Computed values

Mg4S2SeTe in Cm
functional: MGGAC
calculated Eg: 3.32 eV

tetragonal copper mercury gallium telluride (CuHg₂GaTe₄) in I4̄2m, tetragonal
functional: GGA-PBEsol
calculated Eg: 0.00 eV

TeSe3 in R-3c
functional: HSE
calculated Eg: 0.00 eV

FeSi2 in Fm-3m, +1% biaxial strain in the (111) plane
functional: r2SCAN+rVV10
calculated Eg: 0.00 eV
experiment: unstrained FeSi2 (β, Cmce): band gap 0.85 eV (direct)

hexagonal magnesium scandium gold silicide (MgScAu₂Si₂) in P6̄m2, hexagonal
functional: LDA
calculated Eg: 0.00 eV

cubic Ta-Ni compound TaNi₅ in F4̄3m, cubic, uniaxial [111] strain of -1.2%
functional: HSEsol
calculated Eg: 0.00 eV

orthorhombic strontium lead oxide (Sr₂PbO₄) in Pbam, orthorhombic
functional: evGW0@r2SCAN
calculated Eg: 2.78 eV
experiment: band gap 1.75 eV (orthorhombic Pbam, powder, 300 K, UV-Vis diffuse reflectance)

monoclinic calcium molybdenum oxide (Ca₂MoO₅) in C2, monoclinic, under 6 GPa pressure
functional: DD-PBE0
calculated Eg: 5.50 eV

tetragonal AgBO₂ in I4̄2d, tetragonal
functional: LDA
calculated Eg: 1.15 eV

cubic Mg-Ti-Cu-Pt compound MgTiCuPt in F4̄3m, cubic
functional: HSE
calculated Eg: 0.00 eV

tetragonal Pt₂Si
functional: SCAN
calculated Eg: 0.00 eV

tetragonal barium lutetium telluride (BaLuTe₂) in P4/mmm, tetragonal, with the lattice vectors of BaLaTe₂
functional: WC
calculated Eg: 0.00 eV

kotulskite (PdTe) in P6₃/mmc, hexagonal, uniaxial [0001] strain of -0.75%
functional: HISS
calculated Eg: 0.00 eV
experiment: unstrained PdTe (NiAs type, P63/mmc): band gap 0 eV (a metal, no gap)

rhombohedral La-Au-Ni-Zn compound LaAuNiZn in R3m, rhombohedral
functional: r²SCAN
calculated Eg: 0.00 eV

orthorhombic indium gallium aluminum phosphide (InGaAlP₃) in C222₁, orthorhombic, with the lattice vectors of InGaAlAs₃
functional: GW (G0W0 from r2SCAN)
calculated Eg: 1.83 eV

rhombohedral Hg₄Mg₃S₅Se₂ in R3m, rhombohedral
functional: HSE
calculated Eg: 1.10 eV